DFT-LDA run on MgIn2GeO6 (P-6m2) finished: average volume per atom = 11.5 A^3/atom
rev-vdW-DF2 run on c-Si finished: average volume per atom = 20.3 A^3/atom [experiment: volume = 20.02 Å³/atom (diffraction)]
PET-OMAD-S (machine-learned potential) run on AgCuAs2S2 (Pmn21, No. 31), -1% uniaxial deformation along [100] finished: average volume per atom = 20.6 A^3/atom
PET-OMat-S (machine-learned potential) run on CdMnTe2 (I-42d, No. 122) (remark: not the ground state) finished: average volume per atom = 34.0 A^3/atom
rev-vdW-DF2 run on Ge4Si3C (Pm, No. 6) finished: average volume per atom = 19.3 A^3/atom
MACE-MPA-0 (machine-learned potential) run on Ta2WSi6 (C222, No. 21) finished: average volume per atom = 14.1 A^3/atom
GGA-PBE run on Fe2Ni (P-3m1), -2% biaxial strain in the (0001) plane finished: average volume per atom = 11.2 A^3/atom
GGA-PBE run on zinc-blende CuCl (F-43m, No. 216) finished: average volume per atom = 20.0 A^3/atom [experiment: volume = 19.90 Å³/atom (diffraction)]
r2SCAN meta-GGA run on Cu5F3Cl2 (R-3m, No. 166), under an applied pressure of 3 GPa finished: average volume per atom = 12.5 A^3/atom
rVV10 run on SiGe (P3m1, No. 156) finished: average volume per atom = 22.3 A^3/atom
GGA-PBEsol run on Pb3Hg2ZnTe6 (P3m1, No. 156) finished: average volume per atom = 38.0 A^3/atom
GGA-PBE run on TlScTe2 (R-3m, No. 166) finished: average volume per atom = 32.2 A^3/atom
SevenNet-l3i5 (machine-learned potential) run on InGaZnO4 (R3m, No. 160), biaxially strained by -2.4% in the (0001) plane finished: average volume per atom = 11.8 A^3/atom
r2SCAN meta-GGA run on Sc2AlN3 (Immm, No. 71), biaxially strained by +1.5% in the (001) plane finished: average volume per atom = 10.7 A^3/atom
MACE-MPA-0 (machine-learned potential) run on Cs2PtH6 (Fm-3m) finished: average volume per atom = 20.1 A^3/atom
DFT-LDA run on antiperovskite Ca3SnO finished: average volume per atom = 20.8 A^3/atom [experiment: volume = 22.59 Å³/atom (diffraction)]
GGA-PBEsol run on SrPb2TeO6 (Fm-3m, No. 225) finished: average volume per atom = 15.2 A^3/atom
PET-OMat-S (machine-learned potential) run on Pb2ZnSTe2 (P3m1, No. 156) finished: average volume per atom = 36.0 A^3/atom
MACE-MPA-0 (machine-learned potential) run on BaTi2HfO6 (P4/mmm), at 4 GPa finished: average volume per atom = 11.9 A^3/atom
GGA-PBE run on spinel CdGa2O4 finished: average volume per atom = 12.0 A^3/atom
GGA-PBEsol run on InGaPSb (R3m) finished: average volume per atom = 26.9 A^3/atom
MACE-MPA-0 (machine-learned potential) run on ZnSnO2 (Pm), at 16 GPa finished: average volume per atom = 12.8 A^3/atom
GGA-PBE run on Mn3Co3Pt2 (P-4m2, No. 115), +1% uniaxial deformation along [001] finished: average volume per atom = 13.0 A^3/atom
GGA-PBE run on Li8S3O (Pm-3m), +1.5% biaxial strain in the (001) plane finished: average volume per atom = 13.9 A^3/atom
GGA-PBE run on CoCuZn4Hg4 (Cmm2, No. 35), -3.6% uniaxial deformation along [100] finished: average volume per atom = 20.5 A^3/atom
r2SCAN meta-GGA run on wurtzite InN (P63mc, No. 186), biaxially strained by +1% in the (11-20) plane finished: average volume per atom = 15.8 A^3/atom [experiment: unstrained InN (P63mc): volume = 15.39 Å³/atom (diffraction)]
PBE+U run on Eu12Rh6Pb (Im-3, No. 204) finished: average volume per atom = 30.6 A^3/atom
r2SCAN+D4 run on wurtzite AlSb (P63mc, No. 186) finished: average volume per atom = 29.2 A^3/atom [experiment: AlSb (F-43m): volume = 28.86 Å³/atom (diffraction)]
PBE+D3 run on Cs4SnPI3 (P-6m2, No. 187) finished: average volume per atom = 59.0 A^3/atom
GGA-PBE run on GaBiO4 (P3121) finished: average volume per atom = 16.9 A^3/atom
GGA-PBE run on Cs3FeF6 (Fm-3m, No. 225) finished: average volume per atom = 22.3 A^3/atom
r2SCAN+D3(BJ) run on InGa3Se3S (P3m1, No. 156), biaxially strained by +1% in the (0001) plane finished: average volume per atom = 25.2 A^3/atom